Simulation summary

tetragonal LiIn2Ge2 (lithium indium germanide) (I41/amd) by GGA-PBE (remark: doubtful) => electronic density of states near the Fermi level (within about 0.2 eV) 0.322 states/eV per atom
Hf2VC3 (C2/m), +2% uniaxial strain along [010] by GGA-PBE => cell length a 13.81 Å, b lattice parameter 3.247 Å, c 6.331 Å, crystal density 10.67 g/cm³, mean nearest-neighbour (NN) spacing 2.189 Å, minimum distance from V to its nearest neighbors 2.111 Å
Mo4S3Se3Te2 (P3m1) by DFT-LDA (remark: doubtful: it includes the strain energy of another functional's geometry) => heat of formation -0.75 eV/atom
ferroelectric lithium niobate, relaxed from the Cc phase by HSE06@PBE => calculated band gap 5.46 eV [experiment: band gap 4.0 eV (approximate)]
PbFI, sheet, -1.5% biaxial strain in its plane by GGA-PBEsol => total energy per atom referenced to zero strain 3.108 meV atom⁻¹, mean normal membrane stress (tension positive) -0.951 N/m
monoclinic ordered Fe2As0.5P0.5 (P21/m), spin polarization neglected by GGA-PBE => cell volume per atom 11.6 Å³ per atom
hcp magnesium, (0001)-plane biaxial strain: +2% by r²SCAN => electronic density of states near the Fermi level (within about 0.2 eV) 0.377 states/eV per atom, average electron speed at the Fermi level 10.23 10⁵ m/s, total energy per atom referenced to zero strain 5.091 meV atom⁻¹, average of the two in-plane principal stresses (tension taken as positive) 1.821 GPa
HfNi4Sn (F-43m) by rev-vdW-DF2 => electronic density of states near the Fermi level (within about 0.2 eV) 0.886 states/eV per atom
orthorhombic NbWMoSi6 (niobium tungsten molybdenum silicide) (Imm2), at 8 GPa by r²SCAN => electronic density of states near the Fermi level (within about 0.2 eV) 0.226 states/eV per atom
CsCl-type YZn by DFT-LDA => Poisson's ratio νH in the Hill approximation 0.293, longitudinal sound velocity vl (polycrystalline) 4.443 km s⁻¹, polycrystalline shear wave velocity 2.406 km s⁻¹, Debye temperature (elastic) 290.2 K [experiment: Debye temperature 306.8 K (single crystal, from elastic constants, single-crystal elastic constants)]
monoclinic PtCo3SiGe3 (Pm) by GGA-PBEsol => crystal density 9.684 g/cm³, mean nearest-neighbour (NN) spacing 2.326 Å, cell length a 5.306 Å, b lattice parameter 3.301 Å, c 6.050 Å, angle between the a and c axes of the conventional cell 90.67 degrees
CaCu5-type LaCo5 (P6/mmm), (0001)-plane biaxial strain: +1% by GGA-PBEsol => cell volume per atom 14.0 Å³ per atom [experiment: unstrained LaCo5 (P6/mmm): volume 14.96 Å³/atom (diffraction)]
monoclinic ordered Ge0.25Si0.75 (C2/m), at 4 GPa by PET-OMat-S (machine-learned potential) => cell volume per atom 20.2 Å³ per atom
tetragonal NaGe5 (sodium germanide) (P-421m), uniaxial [110] strain of -2% by r²SCAN => cell volume per atom 20.4 Å³ per atom
trigonal InBNP (P3m1) by PBE+D3 (remark: without LO-TO splitting) => highest Γ-point phonon frequency 918 1/cm
SrLuCuS3 (Cmcm), -1.5% biaxial strain in the (001) plane by PET-OMAD-S (machine-learned potential) => total energy per atom referenced to zero strain 4.107 meV atom⁻¹, average of the two in-plane principal stresses (tension taken as positive) -2.175 GPa
tetragonal hafnium diselenide (HfSe2) (P42/nmc), at 1 GPa by revPBE => cell volume per atom 24.0 Å³ per atom
orthorhombic Ti2N2Se (Cmc21) by GGA-PBE => hole conductivity effective mass (directional harmonic mean) 0.884 m₀
Au4GaSb (R3) by revPBE+D3(BJ) (remark: doubtful: it includes the strain energy of another functional's geometry) => heat of formation 0.02 eV/atom
MnPTe3, isolated sheet, in-plane εxx = εyy = -3% by GGA-PBEsol => vacuum work function 4.10 eV
cubic Sn4Ge3C (P-43m), uniaxial [111] strain of -1.2% by GGA-PBEsol => cell volume per atom 24.7 Å³ per atom
trigonal Ta6CN2 (P312) by PET-MAD-S 1.6 (machine-learned potential) => cell volume per atom 13.5 Å³ per atom
tetragonal tungsten disilicide (I4/mmm), uniaxial [100] strain of -0.75% by PET-OMAD-S (machine-learned potential) (remark: without LO-TO splitting) => highest Γ-point phonon frequency 425 1/cm [experiment: WSi2 (I4/mmm): highest zone-centre phonon 450 cm⁻¹ (film, Raman scattering)]
hexagonal AgAl intermetallic (P-6m2) by WC => electronic density of states near the Fermi level (within about 0.2 eV) 0.233 states/eV per atom, average electron speed at the Fermi level 9.844 10⁵ m/s
monoclinic ordered Cd0.8Hg0.2Te (Cm) by GGA-PBEsol => cell length a 15.24 Å, b lattice parameter 4.600 Å, c 11.25 Å, crystal density 6.238 g/cm³, mean nearest-neighbour (NN) spacing 2.812 Å, angle between the a and c axes of the conventional cell 119.6 degrees
monoclinic NbW2MoSi8 (niobium tungsten molybdenum silicide) (P2/m) by GGA-PBE => electronic density of states near the Fermi level (within about 0.4 eV) 0.239 states/eV per atom
tetragonal Ba2Mn2Sb3Bi (I4mm), +3% biaxial strain parallel to (001), zero out-of-plane strain by GGA-PBE => calculated band gap 0.00 eV
monoclinic ordered In0.5Ga0.5N (Cm), +5.4% shear, axes [100] and [010] by PBE0@PBE => calculated band gap 2.00 eV [experiment: In0.5Ga0.5N (alloy, wurtzite, P63mc): band gap 1.75 eV (film, 295 K, optical absorption)]
orthorhombic NbWO4 (niobium tungsten oxide) (Pmn21), +3% shear, axes [100] and [001] by GGA-PBE => calculated band gap 0.00 eV
monoclinic ordered GeSn1.5Si0.5N4 (Pm), (100)-plane biaxial strain: +0.75% by r²SCAN => cell length a 8.338 Å, b lattice parameter 3.240 Å, c 8.499 Å, crystal density 5.354 g/cm³, mean nearest-neighbour (NN) spacing 1.865 Å, minimum distance from N to its nearest neighbors 1.730 Å
AgBiNb2O7 (I-4m2), at 2.5 GPa by DFT-LDA => cell volume per atom 13.6 Å³ per atom
cubic cesium bismuthide (Cs3Bi) (Fm-3m) by GGA-PBEsol => Poisson's ratio νH in the Hill approximation 0.292